DFT results

orthorhombic Si₂N₂O (disilicon dinitride oxide) in Cmc2₁, sinoite structure, axes c < b < a; DFT (PBEsol); unit-cell edge length a: 8.926 Å; lattice parameter b: 5.519 Å; c lattice constant: 4.867 Å [observed: a = 8.871, b = 5.491, c = 4.85 Å (diffraction, on the paper's own axes)]
layered hexagonal (held flat) ZnO with S on 2.08% of the anion sites, stress-free, Zn48O47S cell; DFT (PBEsol) (remark: not checked against measurements); cell parameter a: 3.419 Å; c-axis lattice constant: 4.521 Å
rutile TiO₂ with 1 Al_Ti and 1 H_i per 8-f.u. cell, lowest arrangement found, (101) film clamped to the lattice of MoO2, space group P1, the ideal rutile cell's axes; DFT-LDA (remark: not checked against measurements; for one orientation of the dopants; the film keeps a shear from its dopants' order); lattice parameter along the a axis: 4.673 Å; lattice parameter b: 4.735 Å; c lattice parameter: 2.885 Å
B3 (zinc blende) AlN with 2.08% of the anion sites substituted by As, stress-free, Al48N47As cell; DFT-LDA (remark: not checked against measurements); cell parameter a: 4.367 Å
Zn/Ti co-doped rocksalt Al₀.₆₇Sc₀.₃₃N with 2.08% Zn and 2.08% Ti on the cation sites, stress-free, one quasi-random Al30Sc16TiZnN48 cell; r2SCAN meta-GGA (remark: not checked against measurements); cell parameter a: 4.228 Å
8-formula-unit SrTiO₃ perovskite supercell with 2 Ca substituted for Sr and 2 Hf for Ti, one quasi-random cell, stress-free, space group P1, pseudocubic axes a ≤ b ≤ c; r2SCAN+rVV10 (remark: not checked against measurements); lattice parameter along the a axis: 3.916 Å; lattice parameter b: 3.917 Å; c lattice parameter: 3.956 Å; V/Z: 60.68 Å^3
rock salt GaN with Be on 4.17% of the cation sites and Si on 4.17% of the cation sites, stress-free, one quasi-random Ga44Be2Si2N48 cell; r2SCAN meta-GGA (remark: not checked against measurements); cell parameter a: 4.205 Å
layered hexagonal AlN alloyed with Be and Zr (8.33% and 8.33% of the cation sublattice, respectively), flat layers imposed, stress-free, one quasi-random Al40Be4Zr4N48 cell; r2SCAN+rVV10 (remark: not checked against measurements); cell parameter a: 3.301 Å; c-axis lattice constant: 4.244 Å
rock-salt-structured MgO with Mg-site Cd substitution (2 in 16 f.u.), one quasi-random cell, stress-free, space group Fmmm, pseudocubic axes a ≤ b ≤ c; r2SCAN+rVV10 (remark: not checked against measurements); lattice parameter along the a axis: 4.268 Å; lattice parameter b: 4.268 Å; c lattice parameter: 4.269 Å; V/Z: 19.44 Å^3; maximum angular distortion of the unit cell from 90°: 0.2 °
layered hexagonal (held flat) AlN with Zn on 16.7% of the cation sites and Si on 16.7% of the cation sites, clamped to the wurtzite phase's (0001) plane at +2% biaxial strain, one quasi-random Al32Zn8Si8N48 cell; r2SCAN meta-GGA (remark: not checked against measurements); cell parameter a: 3.165 Å; c-axis lattice constant: 4.433 Å
zinc blende GaN with Mg on 6.25% of the cation sites and W on 2.08% of the cation sites, stress-free, one quasi-random Ga44Mg3WN48 cell; DFT (PBEsol) (remark: not checked against measurements); cell parameter a: 4.518 Å
perovskite NaTaO3, (001) film at +2% biaxial strain, space group Cm, pseudocubic axes a ≤ b; DFT (PBEsol) (remark: not checked against measurements); lattice parameter along the a axis: 3.968 Å; lattice parameter b: 3.968 Å; c lattice parameter: 3.864 Å; V/Z: 60.85 Å^3; average cation–anion–cation bond angle between linked octahedra: 161.7 °
cerium-doped wurtzite ZnO (2.08% of the cation sites) with 2.08% compensating cation vacancies, stress-free, one quasi-random Zn46CeO48 cell; HSE06 hybrid DFT (remark: not checked against measurements); cell parameter a: 3.247 Å; c-axis lattice constant: 5.244 Å
Pca2₁ Hf₀.₅Zr₀.₅O₂ with 6.25% Y on cation sites and 3.12% H on anion sites, stress-free, one quasi-random Hf15Zr15Y2O62H2 cell; DFT-LDA (remark: not checked against measurements); cell parameter a: 5.203 Å; lattice constant b: 5.010 Å; c-axis lattice constant: 5.034 Å
sphalerite-structure GaN:Sb (16.7 at.% of cations), stress-free, one quasi-random Ga40Sb8N48 cell; DFT-LDA (remark: not checked against measurements); cell parameter a: 4.562 Å
Y-substituted BaZrO₃ perovskite (2 Y replacing Ba, 1 Ba vacancy, 8-f.u. cell), lowest arrangement found, stress-free, space group Pmm2, pseudocubic axes a ≤ b ≤ c; DFT (PBEsol) (remark: not checked against measurements); lattice parameter along the a axis: 4.109 Å; lattice parameter b: 4.111 Å; c lattice parameter: 4.129 Å; V/Z: 69.74 Å^3; average cation–anion–cation bond angle between linked octahedra: 159.1 °
Pca2₁ ZrO₂ with 3.12% Y on cation sites and 1.56% Cl on anion sites, stress-free, one quasi-random Zr31YO63Cl cell; DFT (PBEsol) (remark: not checked against measurements); cell parameter a: 5.279 Å; lattice constant b: 5.076 Å; c-axis lattice constant: 5.089 Å
rutile TiO₂ with 1 Er_Ti and 1 H_i per 16-f.u. cell, lowest arrangement found, stress-free, space group P1, the ideal rutile cell's axes a ≤ b; r2SCAN+rVV10 (remark: not checked against measurements; the rutile cell can't hold a distortion that may lower it); lattice parameter along the a axis: 4.584 Å; lattice parameter b: 4.658 Å; c lattice parameter: 2.987 Å; V/Z: 31.89 Å^3; maximum angular distortion of the unit cell from 90°: 0.9 °
polar orthorhombic (Pca21) HfO₂ with Y on 6.25% of the cation sites and W on 3.12% of the cation sites, stress-free, one quasi-random Hf29Y2WO64 cell; r2SCAN+rVV10 (remark: not checked against measurements); cell parameter a: 5.244 Å; lattice constant b: 5.033 Å; c-axis lattice constant: 5.059 Å
zinc-blende phase of ZnO in which sodium substitution for 4.17% of the cations is compensated by vacancies on 2.08% of the oxygen sublattice, stress-free, one quasi-random Zn46Na2O47 cell; DFT (PBEsol) (remark: not checked against measurements); cell parameter a: 4.570 Å
layered hexagonal (held flat) GaN with Li on 4.17% of the cation sites and Nb on 4.17% of the cation sites, stress-free, one quasi-random Ga44Li2Nb2N48 cell; r2SCAN meta-GGA (remark: not checked against measurements); cell parameter a: 3.312 Å; c-axis lattice constant: 4.746 Å
Li-Ta codoped zincblende GaN with 12.5% and 12.5% of the cations replaced, respectively, stress-free, one quasi-random Ga36Li6Ta6N48 cell; r2SCAN meta-GGA (remark: not checked against measurements); cell parameter a: 4.551 Å
scandium-doped wurtzite ZnO (8.33% of the cation sites) with 4.17% compensating cation vacancies, stress-free, one quasi-random Zn42Sc4O48 cell; r2SCAN+rVV10; cell parameter a: 3.266 Å; c-axis lattice constant: 5.112 Å
layered hexagonal AlN alloyed with B and Y (8.33% and 8.33% of the cation sublattice, respectively), flat layers imposed, stress-free, one quasi-random Al40B4Y4N48 cell; r2SCAN meta-GGA (remark: not checked against measurements); cell parameter a: 3.309 Å; c-axis lattice constant: 4.310 Å
Ruddlesden–Popper (RP) compound Ba₄Zr₃O₁₀, (001) film at +2% biaxial strain, space group Cmce, the ideal Ruddlesden-Popper cell's axes a ≤ b; r2SCAN+rVV10 (remark: not checked against measurements); lattice parameter along the a axis: 4.277 Å; lattice parameter b: 4.277 Å; c lattice parameter: 29.810 Å; V/Z: 272.63 Å^3; average cation–anion–cation bond angle between linked octahedra: 177.1 °
zinc blende GaN with Mg on 8.33% of the cation sites and Ge on 8.33% of the cation sites, stress-free, one quasi-random Ga40Mg4Ge4N48 cell; DFT-LDA (remark: not checked against measurements); cell parameter a: 4.468 Å
polar orthorhombic Hf₀.₇₅Zr₀.₂₅O₂ (space group 29) with cation-site Gd at 12.5% and compensating O vacancies on 3.12% of the O sublattice, stress-free, one quasi-random Hf21Zr7Gd4O62 cell; r2SCAN+rVV10 (remark: not checked against measurements); cell parameter a: 5.263 Å; lattice constant b: 5.075 Å; c-axis lattice constant: 5.127 Å
polar orthorhombic (Pca21) ZrO₂ with Ge on 6.25% of the cation sites and Sn on 6.25% of the cation sites, stress-free, one quasi-random Zr28Ge2Sn2O64 cell; HSE06 hybrid DFT (remark: not checked against measurements; the polar phase is strongly distorted); cell parameter a: 5.349 Å; lattice constant b: 5.026 Å; c-axis lattice constant: 5.077 Å
rock salt Zn0.67Mg0.33O with Se on 8.33% of the anion sites, stress-free, one quasi-random Zn32Mg16O44Se4 cell; r2SCAN meta-GGA (remark: not checked against measurements); cell parameter a: 4.385 Å
rutile-phase TiO₂ containing 1 Mg in place of Ti and 1 vacant O site per 8 formula units, lowest arrangement found, (110) film clamped to the lattice of RuO2, space group P1, the ideal rutile cell's axes a ≤ b; DFT (PBEsol) (remark: not checked against measurements; for one orientation of the dopants; the film keeps a shear from its dopants' order); lattice parameter along the a axis: 4.510 Å; lattice parameter b: 4.515 Å; c lattice parameter: 3.094 Å
Ga/Sb co-substituted rutile TiO₂ (1 Ga and 1 Sb per 16 f.u., each replacing one Ti), lowest arrangement found, stress-free, space group Fmm2, the ideal rutile cell's axes a ≤ b; DFT (PBEsol) (remark: not checked against measurements; its symmetry isn't settled); lattice parameter along the a axis: 4.600 Å; lattice parameter b: 4.600 Å; c lattice parameter: 2.953 Å; V/Z: 31.23 Å^3; maximum angular distortion of the unit cell from 90°: 0.1 °
polar orthorhombic (Pca21) HfO₂ with Sc on 12.5% of the cation sites and W on 6.25% of the cation sites, stress-free, one quasi-random Hf26Sc4W2O64 cell; HSE06 hybrid DFT (remark: not checked against measurements); cell parameter a: 5.254 Å; lattice constant b: 5.019 Å; c-axis lattice constant: 5.053 Å